DFT results

- orthorhombic PdNiGe2 [Pmn2_1]: PET-OMat-S (machine-learned potential) polycrystalline shear modulus in the Voigt-Reuss-Hill approximation 43.24 GPa, Hill-averaged Young's modulus 116.0 GPa
- PbFCl-type SmOCl, +1.6% biaxial strain in the (110) plane: PBEsol N(E) within ~0.2 eV of EF 2.408 states/eV per atom, degree of spin polarisation around EF 100 %, maximum site-projected spin moment 4.978 μ_B, E_strain 3.897 meV atom⁻¹, mean in-plane normal stress in the tension-positive convention 2.141 GPa
- Sn2Si5C2Ge5 [R3m], +1% uniaxial strain along [0001]: PBE mean atomic volume 21 Å³ per atom
- hexagonal SbVTe4 [P6_3/mmc]: vdW-DF-C09 N(E) within ~0.4 eV of EF 0.683 states/eV per atom, degree of spin polarisation around EF 41.96 %, maximum site-projected spin moment 1.484 μ_B
- LaFeO3 [R-3c], started as R3c: PBE+rVV10L N(E) within ~0.2 eV of EF 0.537 states/eV per atom, degree of spin polarisation around EF -63.34 %, maximum site-projected spin moment 2.631 μ_B; vs experimental value: LaFeO3 (orthorhombic perovskite, Pnma): ordered moment 3.9 μB (for Fe)
- wurtzite AlN [P63mc], -4.5% uniaxial strain along [11-20]: HSE06@PBE theoretical smallest valence-to-conduction band gap at the same k-point 5.500 eV; vs experimental value: unstrained AlN (hexagonal, P63mc): band gap 6.0 eV
- orthorhombic ZnSiO3 [Ibam], -1.2% uniaxial strain along [001]: PBE theoretical smallest valence-to-conduction band gap at the same k-point 3.564 eV
- cubic ScAs [F-43m]: GW (G0W0@PBE) theoretical band gap 2.4 eV; vs experimental value: ScAs (Fm-3m): band gap 0 eV (metallic, no gap)
- monoclinic Tl2Fe2O3 [P2_1/c]: PBE+U magnetic moment 0.0 μB per atom
- WS2, sheet, +3% uniaxial strain along a shortest lattice vector: rSCAN E_strain 10.93 meV atom⁻¹, uniaxial stress as force per unit width (positive for tension) 3.941 N/m
- monoclinic YSc4GaN6 [Cm], +0.5% biaxial strain in the (100) plane: r2SCAN cell parameter a 10.21 Å, unit-cell edge length b 4.582 Å, c-axis length 6.474 Å, volumetric mass density 4.915 g cm⁻³, mean nearest-neighbour distance 2.188 Å, shortest N–neighbor distance in the first coordination shell 2.145 Å
- monoclinic InGaAsSb [Cm]: r²SCAN+rVV10 mean distance between the As site and its first-shell neighbors 2.575 Å
- orthorhombic Cd2ZnSeTe2 [Imm2], +1% biaxial strain in the (100) plane: HSE06@PBE theoretical band gap 1.2 eV
- rhombohedral LaYAlGaO6 [R3], +3% biaxial strain in the (0001) plane, other dimensions held: r2SCAN theoretical smallest valence-to-conduction band gap at the same k-point 4.417 eV
- C40 CrSi2: HSE06 theoretical band gap 1.4 eV; vs experimental value: band gap 0.35 eV (C40 hexagonal, indirect)
- cubic Ba2ZnTeO6 [Fm-3m], +1% biaxial strain in the (001) plane: PET-OMAD-S (machine-learned potential) E_strain 1.420 meV atom⁻¹, mean in-plane normal stress in the tension-positive convention 1.590 GPa
- monoclinic CrMoO6 [P2_1/m]: r2SCAN (remark: doubtful: it includes the strain energy of another functional's geometry) enthalpy of formation -1.8 eV per atom
- orthorhombic TaNb3N4 [Pmmm]: MACE-MPA-0 (machine-learned potential) (remark: without LO-TO splitting) highest phonon wavenumber at q = 0 (without LO–TO splitting) 556 cm-1
- trigonal TiO2 [P3_221], -2.4% biaxial strain in the (11-20) plane: PBEsol cell parameter a 5.596 Å, c-axis length 6.123 Å, volumetric mass density 2.379 g cm⁻³, mean nearest-neighbour distance 1.808 Å, shortest Ti–neighbor distance in the first coordination shell 1.808 Å, largest Ti–ligand distance in the first coordination shell 1.810 Å; vs experimental value: unstrained TiO2 (phase not stated): density 4.3 g/cm³
- tetragonal NaAu2N [P4/mmm]: PBEsol (remark: doubtful) elastic constant C44 6.11 GPa, Poisson's ratio (Hill) 0.353
- rock-salt LaAs: BLYP polycrystalline shear modulus in the Voigt-Reuss-Hill approximation 37.95 GPa, Hill-averaged Young's modulus 93.92 GPa, elastic constant C11 129.3 GPa, elastic constant C12 24.73 GPa, elastic constant C44 30.56 GPa, Poisson's ratio (Hill) 0.237
- H2CdO2, sheet, +2% biaxial strain in its plane: PBEsol+SOC theoretical smallest valence-to-conduction band gap at the same k-point 2.211 eV
- orthorhombic ZrOHCl [Pmm2]: PBE volumetric mass density 4.179 g cm⁻³, mean nearest-neighbour distance 1.701 Å, cell parameter a 3.094 Å, unit-cell edge length b 3.309 Å, c-axis length 5.577 Å, average of the 6 shortest interatomic distances from the Zr site 2.447 Å
- hexagonal Na5LiSe6 [P-62m], at 4.5 GPa: PBEsol relative volume variation -12.13 %